First-principles data

Compound & Symmetry & System & Functional & Remark & Result & experimental value \\
\hline
rutile-type silica & - & - & DFT (PBEsol) & - & theoretical largest spacing between adjacent energy levels near the Fermi level 5.318 eV; theoretical HOMO-LUMO gap 5.318 eV & optical gap = 8.75 eV (single crystal, 290 K, optical absorption threshold) \\
Ba$_2$GeBi$_2$(010) slab & C2/m, #12 & 4.6 Å film & DFT (PBEsol) & - & surface formation energy 0.5 J m⁻² & - \\
ScS & P63/mmc & (11-20) surface, 9.0 Å film & DFT-LDA & - & density of states N(E) averaged over approximately E$_F$ ± 0.4 eV 0.657 states/eV per atom & - \\
Ti$_4$Nb$_3$(110) slab & I4/mmm, #139 & 11.5 Å film & hybrid DFT (HSE06) & doubtful: it includes the strain energy of another functional's geometry & surface formation energy 2.0 J m⁻² & - \\
Pb$_4$CdS$_5$(001) slab & I4/m, #87 & 11.7 Å film & r2SCAN+rVV10 & - & electron affinity 2.9 eV & - \\
Ba5ZnIn2 & - & (010) film, about 7 Å thick (on the ordered crystal's own axes), with Sr for the outermost Ba & hybrid DFT (HSE06) & - & vacuum work function 2.5 eV & - \\
Ba4BO7 & P1 & far pair & mBEEF & doubtful: it includes the strain energy of another functional's geometry & pair interaction energy (negative = attractive) -0.763 eV & - \\
FeIr$_2$(100) slab & C2/m, #12 & 9.3 Å film & hybrid DFT (HSE06) & not the ground state & theoretical electronic band gap 0.0 eV & - \\
BaGaAlTe4 & P4/nbm & (100) surface, 16.8 Å film & BEEF-vdW & - & electron affinity 4.4 eV & - \\
Ge6S3SeTe2 & P1 & neutral Ge-on-S antisite (5-fold site), 24-atom cell & hybrid DFT (HSE06) & - & theoretical largest spacing between adjacent energy levels near the Fermi level 0.211 eV; theoretical HOMO-LUMO gap 0.000 eV & - \\
ZrPtZn$_2$ & F-43m, #216 & - & BEEF-vdW & - & density of states N(E) averaged over approximately E$_F$ ± 0.4 eV 0.410 states/eV per atom & - \\
Pd5Ge & C2/m & (110) surface, 13.3 Å film & hybrid DFT (HSE06) & doubtful: it includes the strain energy of another functional's geometry & surface formation energy 1.3 J m⁻² & - \\